DFT results

crystal & symmetry & theory & result & experiment \\
\hline
zirconium tetrachloride (ZrCl4) & P2/c, #13 & PBE & lattice constant a 7.011 Å; b lattice parameter 8.353 Å; unit-cell parameter c 6.349 Å; interaxial angle β 105.69 degrees & a = 6.361, b = 7.407, c = 6.256 Å (X-ray diffraction, on the paper's own axes) \\
A15 triniobium aluminide & Pm-3n, #223 & r²SCAN+D3 & lattice constant a 5.155 Å & a = 5.186 Å (cubic) \\
NaB15 & Imma, #74 & MS2 & lattice constant a 5.825 Å; b lattice parameter 10.216 Å; unit-cell parameter c 8.407 Å & a = 5.847, b = 10.298, c = 8.415 Å (diffraction, on the paper's own axes) \\
YCd4O(BO3)3 & Cm & vdW-DF-cx & lattice constant a 7.915 Å; b lattice parameter 15.711 Å; unit-cell parameter c 3.481 Å; interaxial angle β 99.65 degrees & - \\
SnMgSrSe4 & Fdd2, #43 & r²SCAN+D3 & lattice constant a 21.774 Å; b lattice parameter 21.894 Å; unit-cell parameter c 13.413 Å & a = 21.76, b = 21.858, c = 13.406 Å (293 K, diffraction, on the paper's own axes) \\
TmPt2 & Fd-3m & rev-vdW-DF2 & lattice constant a 7.597 Å & a = 7.556 Å (diffraction) \\
Cr5Si3 & I4/mcm & MS2 & lattice constant a 9.105 Å; unit-cell parameter c 4.627 Å & a = 9.16, c = 4.64 Å (tetragonal) \\
tetragonal γ-lithium aluminate & - & AM05 & lattice constant a 5.193 Å; unit-cell parameter c 6.279 Å & a = 5.168, c = 6.256 Å (single crystal, 298 K, single-crystal neutron diffraction) \\